Task: estimate the DFT (PBE) result for Zn3P2O8 in C2/c (uniaxially strained by -1.2% along [001]).
Answer: calculated bandgap 3.4 eV

Task: estimate the MACE-MPA-0 (machine-learned potential) result for Sr2TiMoTe6 (strontium titanium molybdenum telluride) in P-3m1 (remark: doubtful: it relaxed to a cell whose proportions differ from the given one's by over 8%).
Answer: min. optical phonon freq. at Γ (imag. as negative) -45.97 cm^-1

Q: What does PBEsol0 give for ordered Sn0.5Si0.5C in P3m1 (-0.75% equibiaxial strain in (0001))?
A: The calculated lowest direct bandgap is 4.763 eV.

Q: What does PET-MAD-S 1.6 (machine-learned potential) give for Ti2NbVSi8 (titanium niobium vanadium silicide) in C222 (strained +6.75% in shear between [010] and [100])?
A: The ΔE vs. the undeformed cell is 21.46 meV/atom and the shear stress τ is 7.580 GPa.

Q: What does DFT (PBE) give for ordered InSe0.5S0.5 in Pmn2_1?
A: The bulk modulus B_0 is 17 GPa.

Q: What does PET-OMat-S+D3(BJ) (machine-learned potential) give for the Ta-Nb-Bi compound TaNb2Bi3 in Cm?
A: The average volume per atom is 22 A^3/atom.

Task: estimate the DFT (r2SCAN) result for Ti3MoN2 (titanium molybdenum nitride) in Imm2.
Answer: average volume per atom 12 A^3/atom

Task: estimate the DFT (LDA) result for As2PI in P3m1 (remark: doubtful: it includes the strain energy of another functional's geometry).
Answer: formation energy per atom 0.0 eV/atom

Task: estimate the DFT (r2SCAN) result for InAs (indium arsenide) (uniaxially strained by +2% along [001]).
Answer: ΔE vs. the undeformed cell 1.825 meV/atom and uniaxial stress σ (positive in tension) 1.042 GPa

Task: estimate the DFT (PBE) result for AlGaNP in Pmm2.
Answer: density of states at the Fermi energy 0.026 states/eV per atom

Task: estimate the rev-vdW-DF2 result for HfSi4C3Ge2 in R3m.
Answer: formation energy per atom 0.0 eV/atom

Q: What does GFN1-xTB (tight binding) give for ZrSi5N8 in I-4?
A: The average volume per atom is 11 A^3/atom.

Q: What does PET-OMAD-S (machine-learned potential) give for YAl3O6 (yttrium aluminum oxide) in C2/m (under biaxial strain of -3.6% in the (001) plane, other dimensions fixed)?
A: The ΔE vs. the undeformed cell is 39.80 meV/atom and the mean in-plane normal stress in the tension-positive convention is -16.79 GPa.

Task: estimate the DFT (PBEsol) result for MoNiSi in F-43m.
Answer: DOS near E_F (about ±0.2 eV) 1.113 states/eV per atom, mean Fermi velocity ⟨v_F⟩ 2.089 10⁵ m/s, spin polarization near E_F 18.09 %, maximum atom-resolved spin moment 0.910 μ_B, unscreened plasma energy averaged over polarisation directions 3.492 eV and direction-averaged resistivity scaling figure of merit (ρ_0λ) 10.51 10⁻¹⁶ Ω m²

Task: estimate the DFT (r2SCAN) result for GeS2 in P6_3/mmc (remark: doubtful: it includes the strain energy of another functional's geometry).
Answer: ΔE relative to I-42d 551.6 meV/atom

In the lab, WN (P-6m2) shows a volume of 10.23 Å³/atom (diffraction).
Q: What does PET-OMAD-S (machine-learned potential) give for WN (tungsten nitride) in P6_3/mmc?
A: The average volume per atom is 10 A^3/atom.

Task: estimate the DFT (PBEsol) result for AgMnF3 in Pm-3m (remark: not the ground state).
Answer: average volume per atom 13 A^3/atom

Task: estimate the DFT (PBE) result for hexagonal LaBr3.
Answer: min. optical phonon freq. at Γ (imag. as negative) 66.31 cm^-1

Task: estimate the PET-OMat-S (machine-learned potential) result for tetragonal WO3 in P4/nmm (under biaxial strain of +1.5% in the (001) plane, other dimensions fixed) (remark: doubtful).
Answer: ΔE vs. the undeformed cell 11.84 meV/atom and mean in-plane normal stress in the tension-positive convention 8.726 GPa

Q: What does MACE-MPA-0 (machine-learned potential) give for Ba2H3NSe6 in P-62m?
A: The min. optical phonon freq. at Γ (imag. as negative) is -130.4 cm^-1.

Task: estimate the DFT (PBEsol) result for ordered Ti0.5Zr0.5N in P4/mmm.
Answer: average volume per atom 11 A^3/atom

Q: What does PET-OMat-S (machine-learned potential) give for LiPdGaF6 (lithium palladium gallium fluoride) in P-31c (+2% equibiaxial strain in (0001))?
A: The ΔE vs. the undeformed cell is 2.987 meV/atom and the mean in-plane normal stress in the tension-positive convention is 1.979 GPa.

Task: estimate the LAK result for Pb2SnSe2Te in Imm2.
Answer: calculated lowest direct bandgap 0.455 eV

Q: What does MACE-MPA-0 (machine-learned potential) give for Ca2ZrTiO6 in P4/mmm (on the lattice of Pb2ZrTiO6)?
A: The modulus of rigidity (Hill average) is 76.36 GPa, the modulus of elasticity (Hill average) is 193.0 GPa, the elastic stiffness c11 is 237.2 GPa, the elastic stiffness c12 is 101.3 GPa, the elastic stiffness c13 is 72.85 GPa and the elastic stiffness c33 is 258.4 GPa.

Q: What does DFT (PBEsol) give for YSc2In2N5 (yttrium scandium indium nitride) in R-3m (uniaxially strained by +1% along [1-100])?
A: The harmonic mean of the directional hole effective masses is 0.416 m_0, the ΔE vs. the undeformed cell is 1.135 meV/atom and the uniaxial stress σ (positive in tension) is 2.965 GPa.

Task: estimate the DFT (PBE) result for ordered Cd0.4Hg0.6Se0.4Te0.6 in Imm2 (-1.5% equibiaxial strain in (001)).
Answer: average volume per atom 34 A^3/atom

Q: What does HSE06@PBE give for Ba2ZrPbO6 (barium zirconium lead oxide) in P4/mmm?
A: The calculated lowest direct bandgap is 1.843 eV.

Task: estimate the optB88-vdW result for ordered NbW0.75Mo0.25 in Pm (-1.5% equibiaxial strain in (001)).
Answer: DOS near E_F (about ±0.2 eV) 0.591 states/eV per atom

Q: What does DFT (PBE) give for K3Ca3CoSb4 (potassium calcium cobalt antimonide) in P6_3mc?
A: The magnetic moment is 0.0 Bohr magnetons per atom.

Q: What does DFT (PBEsol) give for AlNbO4 (aluminum niobium oxide) in P-4m2?
A: The average volume per atom is 10 A^3/atom.

Task: estimate the DFT (PBE) result for BaSrTiRuO6 in P4mm (-1.5% biaxial strain in the (110) plane).
Answer: calculated bandgap 0.0 eV

Experiment gives W (Im-3m) a C44 of 151 GPa (bcc, single crystal, 298 K), a Poisson's ratio of 0.28 (polycrystal, 295 K), a longitudinal speed of sound of 5410 m/s, a transverse speed of sound of 2.89 km/s (polycrystal, 295 K) and a Debye temperature of 315 K (bcc, calorimetric).
Q: What does DFT (PBE) give for W?
A: The elastic stiffness c44 is 146.3 GPa, the ν_H is 0.287, the longitudinal wave velocity of the polycrystalline aggregate is 5.169 km/s, the S-wave velocity of the polycrystalline material is 2.822 km/s and the θ_D from elastic constants is 371.8 K.